Computed values

- MgCdZn₂S₄ [P3m1], (112̄0) slab, 9.8 Å slab: revPBE (remark: doubtful: it includes the strain energy of another functional's geometry) surface energy 0.4 J/m2
- cubic CdTe, (110) slab, 7.0 Å slab: DFT-LDA ionization energy 5.5 eV; vs experiment: ionisation energy 5.8 eV ((110) face)
- Ba₄Mg₂In₂Si₃Ge [Fmm2], neutral In vacancy defect, cell size N_atoms = 24: r2SCAN meta-GGA density of states within about 0.4 eV of the Fermi level 0.423 states/eV per atom
- InAlN2 [I-42d], (110) surface, 6.6 Å film: HSE06 hybrid DFT ionization energy 6.0 eV
- HfZrN [Cmmm]: DFT (PBEsol) density of states within about 0.2 eV of the Fermi level 0.461 states/eV per atom
- Sn3Si3Ge10 [Imm2], neutral Ge-on-Sn antisite (next to 2 Ge and 2 Si), 32-atom cell, from the pure elements: MACE-MPA-0 (machine-learned potential) formation energy -0.1 eV
- Zr₃C₂ [R3̄c], (0001) slab, 10.7 Å slab: DFT (PBE) (remark: doubtful: it includes the strain energy of another functional's geometry) surface energy 1.2 J/m2
- Ga₂BAs₃ [P3m1], (112̄0) slab, 3.9 Å slab: r2SCAN meta-GGA ionization energy 5.7 eV
- ZnSnN₂ [P6̄m2], (112̄0) slab, 3.7 Å slab: DFT (PBE) work function 4.5 eV; vs experiment: ZnSnN2 (Pna21): work function 4.04 eV (film, (001) face, UPS)
- Mg₃As₂ [Pn3̄m]: DFT (PBEsol) mean electron effective mass 0.08 m_e
- MoPBr [R3m]: r2SCAN meta-GGA density of states within about 0.2 eV of the Fermi level 0.167 states/eV per atom, mean Fermi velocity 3.093 10⁵ m/s
- Al9In3S14 [Pm]: optB88-vdW (remark: doubtful: it includes the strain energy of another functional's geometry) energy of mixing from In6S7 and Al6S7 in the P21/m structure -7.856 meV/atom